DFT results

Within MS-B86bl, CdZn₃ in Pm3̄m, No. 221 is found to have an average volume per atom of 17 Å3/atom.
Within r²SCAN+D3(BJ)-ATM, AlGaMgO₄ in Imma, No. 74 is found to have an average volume per atom of 10 Å3/atom.
Within LDA, O₃SrZn₂ in Immm, No. 71 is found to have a computed VBM–CBM gap of 1.5 eV.
Cl₂Pb in P2₁/m, No. 11 was studied in PBEsol, where its computed VBM–CBM gap equals 3.2 eV. In the lab, Cl2Pb (orthorhombic, Pnma) shows a band gap of 4.88 eV (298 K).
Cd₃STe₄Zn₂ in Cm, No. 8 was studied in r²SCAN, where its effective mass of electrons equals 0.11 m₀.
Ba in Im-3m (-3% biaxial strain in the (001) plane) was studied in HSE06, where its average volume per atom equals 66 Å3/atom. In the lab, unstrained Ba (Im-3m) shows a volume of 62.50 Å³/atom (5 K, diffraction).
Ge₂Sn in P3̄m1, No. 164 ((0001) in-plane biaxial strain of -0.5%) was studied in r²SCAN+SOC, where its density of states within about 0.2 eV of the Fermi energy equals 0.029 states/eV per atom, its strain energy equals 0.591 meV per atom and its average in-plane stress (σ_xx + σ_yy)/2 (tensile > 0) equals -0.705 GPa.
Within r²SCAN+rVV10, Hf2WS3Te3 in P3m1 is found to have a density of states within about 0.2 eV of the Fermi energy of 0.251 states/eV per atom, a modulus of rigidity (Hill average) of 23.34 GPa, a Young's modulus (Voigt–Reuss–Hill average) of 56.85 GPa, an elastic modulus C11 of 103.2 GPa, an elastic modulus C12 of 20.85 GPa and an elastic modulus C13 of 11.43 GPa.
Within PBEsol+DMFT, HgNi₇ in Fm3̄m, No. 225 is found to have a computed VBM–CBM gap of 0.0 eV.
GaPdSr in P6̄m2, No. 187 was studied in BLYP, where its average volume per atom equals 26 Å3/atom.
InPdTi₂ in P4/mmm, No. 123 was studied in SevenNet-l3i5 (machine-learned potential), where its elastic modulus C44 equals 49.84 GPa, its VRH Poisson's ratio equals 0.393, its longitudinal sound velocity v_l (polycrystalline) equals 4.693 km s⁻¹, its transverse sound velocity v_t of the polycrystalline aggregate equals 1.970 km s⁻¹ and its Debye temperature Θ_D from the average sound velocity equals 255.4 K.
Al₂CoNi in P4/mmm, No. 123 was studied in r²SCAN (remark: without LO-TO splitting), where its maximum zone-center phonon frequency (no LO-TO splitting) equals 392 cm-1.
Within vdW-DF-cx, AlO₃Sn in P3̄1m, No. 162 (remark: doubtful: it includes the strain energy of another functional's geometry) is found to have an E_f of -2.4 eV per atom.
Within r²SCAN, MnWO4 in P-1 (remark: not the ground state) is found to have a ρ_calc of 7.327 g/cm^3, a nearest-neighbor distance averaged over all atoms of 1.884 angstrom, a lattice parameter b of 4.983 angstrom, a lattice parameter c of 5.754 angstrom and an average Mn-site bond length (4 nearest neighbors) of 2.108 angstrom. Experiment gives MnWO4 (huebnerite, P2/c) a density of 7.12 g/cm³.
Within r²SCANh, AcCuO₆S in P312, No. 149 is found to have a maximum local spin moment of 0.951 μB.
Within PET-OMat-S (machine-learned potential), Ba₂CoCu₂O₂Se₂ in I4/mmm, No. 139 (remark: doubtful: it relaxed to a cell whose proportions differ from the given one's by over 8%) is found to have a modulus of rigidity (Hill average) of 21.88 GPa, a Young's modulus (Voigt–Reuss–Hill average) of 59.49 GPa, an elastic modulus C11 of 125.7 GPa, an elastic modulus C12 of 61.07 GPa, an elastic modulus C13 of 49.01 GPa and an elastic modulus C33 of 84.46 GPa.
Within rVV10, solid hydrogen peroxide (HO) in P41212 (+2.4% biaxial strain in the (110) plane) is found to have a strain energy of 1.263 meV per atom and an average in-plane stress (σ_xx + σ_yy)/2 (tensile > 0) of 1.028 GPa.
Al₃Au₂Y in P6/mmm, No. 191 was studied in PET-OMAD-S (machine-learned potential), where its bulk modulus B_0 equals 107 GPa.
CuIr₂Pt in Fm3̄m, No. 225 was studied in HSE06, where its density of states within about 0.2 eV of the Fermi energy equals 0.945 states/eV per atom and its mean Fermi velocity ⟨v_F⟩ equals 2.698 10⁵ m/s.
Within r²SCAN, Ge₃N₂O₃ in Cmcm, No. 63 is found to have a lowest q = 0 optical phonon frequency ν_opt (minus sign if imaginary) of 13.69 cm-1, an orientationally averaged electronic relative permittivity ε_r,∞ of 4.766 and a n_∞ (orientational average) of 2.183.
Within vdW-DF-cx, Ta2NbIn in P4/mmm (on the lattice of Zr2NbIn) is found to have a computed VBM–CBM gap of 0.0 eV.
Within HSE06, AuBaIrNi in R3m, No. 160 (using the BaIrNiCu cell parameters) is found to have a computed VBM–CBM gap of 0.0 eV.
InSe₄Ta in P2/c, No. 13 (+1% strain applied along the [100] axis) was studied in r²SCAN, where its density of states within about 0.4 eV of the Fermi energy equals 0.125 states/eV per atom, its strain energy equals 0.404 meV per atom and its uniaxial stress σ (positive in tension) equals 0.567 GPa.
La₄Na₂OS₁₁Ta₂ in P1, No. 1 (at a pressure of 1.5 GPa) was studied in PBEsol, where its average volume per atom equals 21 Å3/atom.
Within HSE06, AgCdLaSb₂ in P3m1, No. 156 is found to have a ρ_calc of 6.973 g/cm^3, a nearest-neighbor distance averaged over all atoms of 2.927 angstrom, an a-axis lattice constant of 4.692 angstrom, a lattice parameter c of 7.529 angstrom and an average Sb-site bond length (7 nearest neighbors) of 3.050 angstrom.
Bi₂O₈SrZr in C2/m, No. 12 was studied in SevenNet-l3i5 (machine-learned potential), where its bulk modulus B_0 equals 116 GPa.
Within rVV10, CH₂ClF in P2₁, No. 4 is found to have a lowest q = 0 optical phonon frequency ν_opt (minus sign if imaginary) of 53.31 cm-1.
Within r²SCAN, B2 MnPd (+2% biaxial strain parallel to (110), zero out-of-plane strain) (remark: not the ground state; without LO-TO splitting) is found to have a maximum zone-center phonon frequency (no LO-TO splitting) of 194 cm-1.
Within PBEsol, Cr2SiMoC4 in P3m1 is found to have an E_f of 0.4 eV per atom.
Within SevenNet-0 (machine-learned potential), K₂NaNbSe₄ in I4̄2m, No. 121 is found to have a lowest q = 0 optical phonon frequency ν_opt (minus sign if imaginary) of 46.14 cm-1.
Within HSE06, ZrGaSe in P4/nmm (remark: doubtful: it includes the strain energy of another functional's geometry) is found to have an E_f of -1.1 eV per atom.
Within mBEEF, MgGa2Ge2 in I4/mmm is found to have a computed VBM–CBM gap of 0.0 eV.